DFT results

Q: What does EAM (force field) give for trigonal Co2Cu (space group P-3m1, no. 164)?
A: The shear modulus (Hill average) is 60.89 GPa, the Young's modulus (Hill average) is 161.0 GPa, the elastic constant C11 is 261.6 GPa, the elastic constant C12 is 111.3 GPa, the elastic constant C13 is 84.08 GPa and the elastic constant C33 is 276.7 GPa.

Task: estimate the PBEsol result for orthorhombic Cs2AgCl (space group Cmcm, no. 63).
Answer: shear modulus (Hill average) 5.59 GPa, Young's modulus (Hill average) 14.23 GPa, Poisson's ratio (Hill average) 0.274, longitudinal speed of sound in a polycrystal 2.115 km/s, transverse speed of sound in a polycrystal 1.180 km/s and elastic Debye temperature 112.2 K

Task: estimate the SevenNet-l3i5 (machine-learned potential) result for Y2OsPt3Si4 (space group P-4m2).
Answer: shear modulus (Hill average) 42.74 GPa, Young's modulus (Hill average) 118.2 GPa, elastic constant C11 221.8 GPa, elastic constant C12 122.6 GPa, elastic constant C13 147.9 GPa and elastic constant C33 241.0 GPa

Q: What does PET-OMat-S (machine-learned potential) give for orthorhombic ScTiRu (space group Pmmm, no. 47)?
A: The shear modulus (Hill average) is 50.28 GPa, the Young's modulus (Hill average) is 130.2 GPa, the Poisson's ratio (Hill average) is 0.295, the longitudinal speed of sound in a polycrystal is 5.283 km/s, the transverse speed of sound in a polycrystal is 2.847 km/s and the elastic Debye temperature is 365.8 K.

Q: What does r2SCAN give for Cs2CeI6 (space group Fm-3m)?
A: The shear modulus (Hill average) is 4.76 GPa, the Young's modulus (Hill average) is 12.19 GPa, the elastic constant C11 is 13.83 GPa, the elastic constant C12 is 7.05 GPa and the elastic constant C44 is 5.97 GPa.

Task: estimate the MACE-MPA-0 (machine-learned potential) result for monoclinic Nb2BiO6 (space group C2/m, no. 12).
Answer: shear modulus (Hill average) 35.77 GPa, Young's modulus (Hill average) 95.05 GPa, Poisson's ratio (Hill average) 0.329, longitudinal speed of sound in a polycrystal 4.770 km/s, transverse speed of sound in a polycrystal 2.409 km/s and elastic Debye temperature 328.3 K

Task: estimate the PET-OMat-S (machine-learned potential) result for monoclinic CrTa4NbB6 (space group P2/m, no. 10) (lattice parameters set to CrTa4NbC6 values).
Answer: shear modulus (Hill average) 178.2 GPa, Young's modulus (Hill average) 452.1 GPa, Poisson's ratio (Hill average) 0.268, longitudinal speed of sound in a polycrystal 6.908 km/s, transverse speed of sound in a polycrystal 3.889 km/s and elastic Debye temperature 579.9 K

Experimentally, CrB2 (P6/mmm) has a shear modulus of 175 GPa (single crystal, 300 K, rectangular parallelepiped resonance), a Young's modulus of 540 GPa, a C11 of 583.7 GPa (single crystal, 300 K, rectangular parallelepiped resonance), a C12 of 117.3 GPa (single crystal, 300 K, rectangular parallelepiped resonance), a C13 of 119.7 GPa (single crystal, 300 K, rectangular parallelepiped resonance) and a C33 of 343.3 GPa (single crystal, 300 K, rectangular parallelepiped resonance).
Task: estimate the r2SCAN+rVV10 result for AlB2-type CrB2 (remark: doubtful).
Answer: shear modulus (Hill average) 199.3 GPa, Young's modulus (Hill average) 473.4 GPa, elastic constant C11 610.9 GPa, elastic constant C12 137.1 GPa, elastic constant C13 105.8 GPa and elastic constant C33 403.8 GPa

Q: What does MACE-MPA-0 (machine-learned potential) give for rhombohedral MgTa3Fe8 (space group R3m, no. 160)?
A: The shear modulus (Hill average) is 68.16 GPa, the Young's modulus (Hill average) is 181.9 GPa, the elastic constant C11 is 283.7 GPa, the elastic constant C12 is 138.0 GPa, the elastic constant C13 is 129.2 GPa and the elastic constant C33 is 284.4 GPa.

Q: What does PBEsol give for cubic KZnCl3 (space group Pm-3m, no. 221)?
A: The shear modulus (Hill average) is 20.01 GPa, the Young's modulus (Hill average) is 51.74 GPa, the elastic constant C11 is 67.97 GPa, the elastic constant C12 is 28.45 GPa and the elastic constant C44 is 20.18 GPa.

Q: What does MACE-MPA-0 (machine-learned potential) give for cubic USi3 (space group Pm-3m, no. 221)?
A: The shear modulus (Hill average) is 94.63 GPa, the Young's modulus (Hill average) is 230.4 GPa, the elastic constant C11 is 252.1 GPa, the elastic constant C12 is 77.58 GPa, the elastic constant C44 is 99.89 GPa and the Poisson's ratio (Hill average) is 0.217.

Q: What does SevenNet-l3i5 (machine-learned potential) give for tetragonal Pd6IrPt (space group P4/mmm, no. 123)?
A: The shear modulus (Hill average) is 65.11 GPa, the Young's modulus (Hill average) is 177.0 GPa, the elastic constant C11 is 258.2 GPa, the elastic constant C12 is 182.2 GPa, the elastic constant C13 is 185.7 GPa and the elastic constant C33 is 259.0 GPa.

Q: What does SevenNet-l3i5 (machine-learned potential) give for FeZn5Cd (space group Ama2)?
A: The shear modulus (Hill average) is 26.36 GPa, the Young's modulus (Hill average) is 71.94 GPa, the Poisson's ratio (Hill average) is 0.365, the longitudinal speed of sound in a polycrystal is 4.059 km/s, the transverse speed of sound in a polycrystal is 1.873 km/s and the elastic Debye temperature is 251.3 K.

Q: What does MACE-MPA-0 (machine-learned potential) give for monoclinic Ag3Rh3Ir6Al4 (space group Cm, no. 8)?
A: The shear modulus (Hill average) is 65.98 GPa, the Young's modulus (Hill average) is 177.9 GPa, the Poisson's ratio (Hill average) is 0.348, the longitudinal speed of sound in a polycrystal is 4.620 km/s, the transverse speed of sound in a polycrystal is 2.229 km/s and the elastic Debye temperature is 303.8 K.

Task: estimate the PET-OMat-S (machine-learned potential) result for rhombohedral NbB3 (space group R-3m, no. 166).
Answer: shear modulus (Hill average) 117.3 GPa, Young's modulus (Hill average) 304.7 GPa, elastic constant C11 434.1 GPa, elastic constant C12 100.9 GPa, elastic constant C13 180.6 GPa and elastic constant C33 505.8 GPa

Task: estimate the r2SCAN+D3(BJ) result for α-O (space group C2/m, no. 12) (starting from the C2/c structure).
Answer: shear modulus (Hill average) 1.65 GPa, Young's modulus (Hill average) 4.36 GPa, largest spin moment on one atom 0.659 μB, energy relative to the C2/m structure 0.00 meV/atom and Poisson's ratio (Hill average) 0.324

Q: What does MACE-MPA-0 (machine-learned potential) give for tetragonal ErSnO (space group P4/nmm, no. 129)?
A: The shear modulus (Hill average) is 25.90 GPa, the Young's modulus (Hill average) is 68.98 GPa, the elastic constant C11 is 108.5 GPa, the elastic constant C12 is 44.08 GPa, the elastic constant C13 is 43.41 GPa and the elastic constant C33 is 138.6 GPa.

Q: What does PET-OMAD-S (machine-learned potential) give for Ba2ZnP2 (space group Cmc21)?
A: The shear modulus (Hill average) is 22.55 GPa, the Young's modulus (Hill average) is 55.96 GPa, the Poisson's ratio (Hill average) is 0.241, the longitudinal speed of sound in a polycrystal is 3.782 km/s, the transverse speed of sound in a polycrystal is 2.210 km/s and the elastic Debye temperature is 237.8 K.

Q: What does PET-OMat-S (machine-learned potential) give for Cs2SrClI3 (space group Immm) (on the lattice of Cs2CaClI3)?
A: The shear modulus (Hill average) is 5.36 GPa, the Young's modulus (Hill average) is 14.53 GPa, the Poisson's ratio (Hill average) is 0.356, the longitudinal speed of sound in a polycrystal is 2.512 km/s, the transverse speed of sound in a polycrystal is 1.187 km/s and the elastic Debye temperature is 109.4 K.

Task: estimate the GFN1-xTB (tight binding) result for cubic AgCu7 (space group Fm-3m, no. 225).
Answer: shear modulus (Hill average) 22.67 GPa, Young's modulus (Hill average) 62.28 GPa, elastic constant C11 101.6 GPa, elastic constant C12 72.66 GPa, elastic constant C44 30.63 GPa and Poisson's ratio (Hill average) 0.374

Q: What does MACE-MPA-0 (machine-learned potential) give for tetragonal YAuAg (space group I4mm, no. 107)?
A: The shear modulus (Hill average) is 34.59 GPa, the Young's modulus (Hill average) is 91.35 GPa, the elastic constant C11 is 110.1 GPa, the elastic constant C12 is 66.18 GPa, the elastic constant C13 is 63.86 GPa and the elastic constant C33 is 167.0 GPa.

Task: estimate the MACE-MPA-0 (machine-learned potential) result for AuCu3-type YSn3.
Answer: shear modulus (Hill average) 18.10 GPa, Young's modulus (Hill average) 49.37 GPa, elastic constant C11 73.13 GPa, elastic constant C12 54.15 GPa, elastic constant C44 27.84 GPa and Poisson's ratio (Hill average) 0.364

Task: estimate the MACE-MPA-0 (machine-learned potential) result for rhombohedral Ba2IrAl (space group R3m, no. 160).
Answer: shear modulus (Hill average) 6.64 GPa, Young's modulus (Hill average) 17.41 GPa, elastic constant C11 39.60 GPa, elastic constant C12 19.45 GPa, elastic constant C13 3.58 GPa and elastic constant C33 20.25 GPa

Q: What does MACE-MPA-0 (machine-learned potential) give for hexagonal Sc3CoAl (space group P63/mmc, no. 194)?
A: The shear modulus (Hill average) is 37.64 GPa, the Young's modulus (Hill average) is 95.51 GPa, the elastic constant C11 is 114.5 GPa, the elastic constant C12 is 45.19 GPa, the elastic constant C13 is 43.87 GPa and the elastic constant C33 is 125.1 GPa.

Task: estimate the PET-OMat-S (machine-learned potential) result for hexagonal ordered ScP0.5As0.5 (space group P63/mmc, no. 194).
Answer: shear modulus (Hill average) 55.61 GPa, Young's modulus (Hill average) 138.2 GPa, elastic constant C11 145.6 GPa, elastic constant C12 52.67 GPa, elastic constant C13 59.53 GPa and elastic constant C33 173.1 GPa

Task: estimate the PBEsol result for trigonal Ta4Mo2C3 (space group P3m1, no. 156) (lattice parameters set to Ta4Cr2C3 values).
Answer: shear modulus (Hill average) 182.4 GPa, Young's modulus (Hill average) 469.5 GPa, elastic constant C11 625.0 GPa, elastic constant C12 212.3 GPa, elastic constant C13 242.8 GPa and elastic constant C33 662.3 GPa

Task: estimate the PET-OMat-S (machine-learned potential) result for monoclinic Ni3AgCu4 (space group P2/m, no. 10).
Answer: shear modulus (Hill average) 59.35 GPa, Young's modulus (Hill average) 158.0 GPa, Poisson's ratio (Hill average) 0.331, longitudinal speed of sound in a polycrystal 5.042 km/s, transverse speed of sound in a polycrystal 2.534 km/s and elastic Debye temperature 368.7 K

Q: What does MACE-MPA-0 (machine-learned potential) give for NaLaSn2O6 (space group P4/mmm)?
A: The shear modulus (Hill average) is 75.06 GPa, the Young's modulus (Hill average) is 193.6 GPa, the elastic constant C11 is 280.2 GPa, the elastic constant C12 is 75.96 GPa, the elastic constant C13 is 99.44 GPa and the elastic constant C33 is 270.2 GPa.

Task: estimate the MACE-MPA-0 (machine-learned potential) result for B2 TiRu (space group Pm-3m, no. 221).
Answer: shear modulus (Hill average) 101.9 GPa, Young's modulus (Hill average) 266.7 GPa, elastic constant C11 418.4 GPa, elastic constant C12 138.4 GPa, elastic constant C44 82.26 GPa and Poisson's ratio (Hill average) 0.308

Task: estimate the MACE-MPA-0 (machine-learned potential) result for orthorhombic Cu5CoPd3Pt (space group Pmm2, no. 25).
Answer: shear modulus (Hill average) 43.79 GPa, Young's modulus (Hill average) 119.5 GPa, Poisson's ratio (Hill average) 0.364, longitudinal speed of sound in a polycrystal 4.315 km/s, transverse speed of sound in a polycrystal 1.993 km/s and elastic Debye temperature 281.3 K

Q: What does PET-OMat-S (machine-learned potential) give for Li2Ti3VO8 (space group P4332) (remark: not the ground state)?
A: The shear modulus (Hill average) is 61.56 GPa, the Young's modulus (Hill average) is 157.3 GPa, the elastic constant C11 is 177.4 GPa, the elastic constant C12 is 87.97 GPa, the elastic constant C44 is 76.29 GPa and the Poisson's ratio (Hill average) is 0.277.

Task: estimate the PET-OMat-S (machine-learned potential) result for tetragonal LaPdGa2Si (space group I4mm, no. 107).
Answer: shear modulus (Hill average) 43.20 GPa, Young's modulus (Hill average) 110.8 GPa, elastic constant C11 131.5 GPa, elastic constant C12 55.41 GPa, elastic constant C13 62.65 GPa and elastic constant C33 137.2 GPa